First-principles data

We ran DFT-PBE on HfZrC2 (R-3m, rhombohedral) (remark: doubtful: it includes the strain energy of another functional's geometry) and found that its formation enthalpy is -1.0 eV/atom. When AuSb2 (Pa-3) is calculated with PBE+D4 (remark: doubtful: it includes the strain energy of another functional's geometry), the formation enthalpy is -0.1 eV/atom. Experiment gives AuSb2 (Pa-3) a formation enthalpy of -16.2 kJ/mol (298 K, solution calorimetry in liquid Sb). We ran PW91 on Al6SbP2As3 (P31m) (remark: doubtful: it includes the strain energy of another functional's geometry) and found that its formation enthalpy is -0.5 eV/atom. When Mn8Ru4SiGe3 (P-43m, cubic) is calculated with vdW-DF (remark: doubtful: it includes the strain energy of another functional's geometry), the formation enthalpy is -0.1 eV/atom. When ScInGa2O6 (P-3m1, trigonal) is calculated with DFT-PBEsol, the formation enthalpy is -2.3 eV/atom. When TaRu2Al (P4/mmm, tetragonal) is calculated with PET-OMAD-S (machine-learned potential), the formation enthalpy is -0.7 eV/atom. We ran MACE-MPA-0 (machine-learned potential) on FeSi-type RuSi (P213) and found that its formation enthalpy is -0.7 eV/atom. Measurements on RuSi (phase not stated) find a formation enthalpy of -67 kJ/mol (298 K). When Na4Fe3ZnAs4 (Pmm2) is calculated with WC (remark: doubtful: it includes the strain energy of another functional's geometry), the formation enthalpy is -0.2 eV/atom. We ran DFT-PBEsol on NaPb (P4/mmm, tetragonal) and found that its formation enthalpy is -0.1 eV/atom. In the lab, NaPb (I41/acd) shows a formation enthalpy of -45.9 kJ/mol (298 K). We ran PBEsol+D3 on CaSiO3 (R-3c) and found that its formation enthalpy is -2.9 eV/atom. Experimentally, CaSiO3 (pseudowollastonite (α)) has a formation enthalpy of -377.4 kcal/mol (298 K). We ran DFT-PBE on GaAlNAs (P3m1, trigonal) (remark: doubtful: it includes the strain energy of another functional's geometry) and found that its formation enthalpy is -0.3 eV/atom. When Hf2Zr2CN3 (P-3m1) is calculated with DFT (LDA) (remark: doubtful: it includes the strain energy of another functional's geometry), the formation enthalpy is -2.0 eV/atom. When Al4SnGeSi2O14 (Cm, monoclinic) is calculated with DFT-r2SCAN, the formation enthalpy is -2.8 eV/atom. We ran DFT-PBE on TaVO5 (Pmn21, orthorhombic) (remark: doubtful: it includes the strain energy of another functional's geometry) and found that its formation enthalpy is -2.5 eV/atom. When Cu3Al2 (C2/m, monoclinic) is calculated with DFT (LDA) (remark: doubtful: it includes the strain energy of another functional's geometry), the formation enthalpy is -0.2 eV/atom. Experimentally, Cu3Al2 (phase not stated) has a formation enthalpy of -26.2 kcal/mol (298 K). We ran PET-OMAD-S (machine-learned potential) on wurtzite InP (P63mc) and found that its formation enthalpy is -0.2 eV/atom. In experiments on InP (F-43m), the formation enthalpy is -88.7 kJ/mol (298 K). We ran BLYP on Zn2SnSiN4 (Pc, monoclinic) (remark: doubtful: it includes the strain energy of another functional's geometry) and found that its formation enthalpy is -0.2 eV/atom. When La2LuYO6 (Pm) is calculated with DFT (LDA), the formation enthalpy is -3.9 eV/atom. When MnFe6 (C2/m, monoclinic) is calculated with DFT-PBEsol (remark: doubtful: it includes the strain energy of another functional's geometry), the formation enthalpy is 0.1 eV/atom. When NiZnAl4 (I422, tetragonal) is calculated with DFT-PBEsol, the formation enthalpy is -0.2 eV/atom. When PdNi2 (P-3m1) is calculated with MACE-MPA-0 (machine-learned potential), the formation enthalpy is 0.1 eV/atom. We ran DFT-PBEsol on VGe2Sb (R3m, rhombohedral) and found that its formation enthalpy is 0.2 eV/atom. When SnO (Pmn21, orthorhombic) is calculated with MACE-MPA-0 (machine-learned potential) (remark: doubtful: it includes the strain energy of another functional's geometry), the formation enthalpy is -1.3 eV/atom. As measured, SnO (P4/nmm) has a formation enthalpy of -280.7 kJ/mol (298 K). We ran rev-vdW-DF2 on an ultrathin sheet of Sc2Sb2S3Te3 (Cm, monoclinic) (layer count 1) (remark: doubtful: it includes the strain energy of another functional's geometry) and found that its formation enthalpy is -0.8 eV/atom.